Calculated properties

crystal	symmetry	case	method	remark	result	expt.
Nb$_5$Mo$_4$Ru	P4/mmm	(110) face, 4.5 Å thick film	PBEsol	-	specific surface energy 2.78 J/m2	-
Sc$_4$BiSb$_2$	I$\bar{4}$2d	-	SOGGA	-	DOS within ~0.4 eV of E$_F$ 0.970 states/eV per atom	-
GaGeSe	R$\bar{3}$m	2D slab, 2 monolayers	PET-OMat-S+D3(BJ) (machine-learned potential)	-	cleavage energy 0.29 J/m2	-
MnPdTe$_2$	R3m	2D slab, 2 monolayers	HSE06	doubtful	work function 5.20 eV	-
Pd$_5$Ag$_3$	Fmmm	(110) face, 4.5 Å thick film	r2SCAN	-	DOS within ~0.2 eV of E$_F$ 0.778 states/eV per atom	-
ikunolite (Bi$_4$S$_3$)	R$\bar{3}$m	neutral bismuth vacancy (6-fold site), 28-atom simulation cell	LDA	-	DOS within ~0.4 eV of E$_F$ 0.306 states/eV per atom	-
RaAlO$_6$I	P312	neutral oxygen interstitial, 27 atoms per supercell, pure elements as reference	PBEsol	doubtful: the cell's symmetry or starting geometry may have kept it from a lower structure	defect formation enthalpy ΔH$_f$ 2.94 eV	-
RbKSe5	Cm	-	PBEsol	-	bulk modulus K 20 GPa	-
ZnV$_2$O$_4$	I4$_1$/amd	chromium incorporated on the vanadium sublattice, 1 out of 8	r2SCAN	-	DOS within ~0.4 eV of E$_F$ 0.194 states/eV per atom; spin polarization near the Fermi level -9.99 %; total spin magnetic moment of the cell 1 μB; max. atomic spin moment m$_s$ 2.538 μB	-
MgZrPtPd	F$\bar{4}$3m	(110) face, 11.4 Å thick film	PBEsol	-	specific surface energy 1.49 J/m2	-
bismuthinite (bismuth sulfide)	Pnma	-	PET-OMAD-S+D3(BJ) (machine-learned potential)	-	mean atomic volume 22.9 Å³/atom	volume = 25.35 Å³/atom (diffraction)
In$_4$SSe$_2$Te$_3$	Cm	bismuth incorporated on the tellurium sublattice (site 1 of 3), 1 out of 9	HSE06+D3(BJ)	-	DOS within ~0.4 eV of E$_F$ 0.189 states/eV per atom	-